compound, symmetry, system, observed, method, result
KCu₂NbSe₄, "Ama2, #40", -, -, r2SCAN+rVV10, density 4.72 g/cm³; energy above competing phases -3 meV/atom; cohesive energy 4.17 eV/atom
Ba₂CaLaFe₄O₁₀, "Pmmm, #47", -, -, r2SCAN+U, volume 13.2 Å³ per atom
Hf(CN₂)₂, "P4₂/mnm, #136", -, -, DFT-r2SCAN, density 3.59 g/cm³; energy above competing phases 62 meV/atom; cohesive energy 6.41 eV/atom
Lu12BiTa3O28, P2, -, -, r2SCANh, computed band gap with spin-orbit coupling 3.36 eV; density 9.72 g/cm³; energy above competing phases 11 meV/atom
Ti7Ir6Pt3N3, Pm-3m, (110) surface, -, DFT-r2SCAN, work function 4.09 eV
Co₃Al₄, "R-3m, #166", -, -, DFT-r2SCAN, shear modulus 93 GPa; Young's modulus 227 GPa
CaGaAlO₄, "Imma, #74", -, -, DFT-r2SCAN, density 4.24 g/cm³; energy above competing phases 122 meV/atom; cohesive energy 5.61 eV/atom
La₄Sb₃Te, "Pmmm, #47", -, -, r2SCAN+rVV10, formation energy -1.64 eV per atom
CoTeSe, "P2₁3, #198", -, -, DFT-r2SCAN, formation energy -0.23 eV per atom
TlInSe₂, "P6₃/mmc, #194", -, "TlInSe2 (I4/mcm): band gap 1.12 eV (thermal gap from electrical transport); TlInSe2 (TlSe type, I4/mcm): smallest direct gap 1.36 eV (single crystal, forbidden direct transition fit, optical absorption)", DFT-HSE06, computed least direct gap 1.25 eV; computed band gap with spin-orbit coupling 0.20 eV
Cs₅Cu₂In₂ReSe₁₀, "C2/c, #15", -, -, r2SCAN+rVV10, volume 33.0 Å³ per atom
NiO₂, "Pnma, #62", -, -, DFT-HSE06, computed band gap 2.12 eV